Simulation summary

Calculations on Hf2PdN in Cmcm (+3% uniaxial strain along [100]) with HSE12s yield a N(E) within ~0.2 eV of E_F of 0.510 states/eV per atom.

Calculations on SrIn in P63/mmc, no. 194 with DFT (PBEsol) (remark: doubtful) yield a N(E) within ~0.2 eV of E_F of 0.705 states/eV per atom.

With GFN1-xTB (tight binding), we obtain for zirconium monosulfide in P4/nmm, no. 129 a N(E) within ~0.2 eV of E_F of 3.762 states/eV per atom and an avg. Fermi velocity v_F of 0.789 10⁵ m/s.

Calculations on NiInGaTe4 in I-4, no. 82 with DFT (LDA) yield a N(E) within ~0.2 eV of E_F of 0.808 states/eV per atom.

Calculations on Co3AgAl4 in P3m1, no. 156 (lattice parameters set to Co3CuAl4 values) with v2-sregTM yield a N(E) within ~0.2 eV of E_F of 0.633 states/eV per atom, a spin polarization near E_F of -34.95 % and a largest single-site spin moment (m_max) of 1.556 μ_B.

When Ni (Fm-3m) is measured, the ordered moment is 0.62 μB (for Ni, neutron scattering). With vdW-DF-cx, we obtain for nickel in R-3m, no. 166 a N(E) within ~0.2 eV of E_F of 1.796 states/eV per atom, an avg. Fermi velocity v_F of 2.159 10⁵ m/s, a spin polarization near E_F of -80.98 % and a largest single-site spin moment (m_max) of 0.635 μ_B.

Calculations on TiTa2Ge6 in C222 (+2.4% uniaxial strain along [001]) with DFT (PBEsol) yield a N(E) within ~0.2 eV of E_F of 0.271 states/eV per atom and a uniaxial stress σ (positive in tension) of 8.243 GPa.

Calculations on Hf2ZrGe2 in P4/mbm, no. 127 (lattice parameters set to Hf2VGe2 values) with r2SCAN+SOC yield a N(E) within ~0.2 eV of E_F of 0.671 states/eV per atom.

With DFT (r2SCAN), we obtain for Ba2Ga3Al4Ge in P-4m2, no. 115 (under biaxial strain of +4.5% in the (001) plane) a N(E) within ~0.2 eV of E_F of 0.295 states/eV per atom and a mean in-plane normal stress in the tension-positive convention of 4.005 GPa.

Calculations on titanium diselenide in P63mc, no. 186 (under biaxial strain of +0.8% in the (0001) plane) with r2SCAN+D3(BJ) yield a N(E) within ~0.2 eV of E_F of 0.249 states/eV per atom, a strain energy of 1.062 meV/atom and a mean in-plane normal stress in the tension-positive convention of 1.117 GPa.

With LAK, we obtain for PdIn2F5 in P4/mmm, no. 123 a N(E) within ~0.2 eV of E_F of 0.069 states/eV per atom.

With DFT (r2SCAN), we obtain for GdNi2P2 in I4/mmm, no. 139 a N(E) within ~0.2 eV of E_F of 0.306 states/eV per atom, a spin polarization near E_F of 1.23 % and a largest single-site spin moment (m_max) of 6.780 μ_B.